DFT results

Task: estimate the rVV10 result for As2OSe2 (P21).
Answer: bulk elastic modulus 24 GPa

In the lab, CaC2 (P-1) shows a volume of 16.32 Å³/atom (diffraction).
Task: estimate the DFT (LDA) result for calcium dicarbide-III.
Answer: mean atomic volume 15.0 A^3/atom